[DFT (r2SCAN)] orthorhombic CuPtNi₂Al₂ [Amm2], -0.8% axial strain in the [001] direction: a-axis length = 3.620 Å, cell length b = 3.745 Å, c = 11.01 Å, ρ = 9.565 g/cm³, average nearest-neighbor distance = 2.520 Å, shortest Cu–neighbor distance in the first coordination shell = 2.534 Å
[PBEsol+SOC] U3Si [I4/mcm]: heat of formation = -0.3 eV atom⁻¹ [lab value: formation enthalpy = -22 kcal/mol (298 K)]
[r2SCAN+D3(BJ)] monoclinic Sb₇PS₁₂ [Pm]: electron effective mass m* = 0.59 m_0
[DFT (r2SCAN)] cubic perovskite LaAlO₃: mean atomic volume = 11 Å³ per atom [lab value: volume = 11.11 Å³/atom (diffraction)]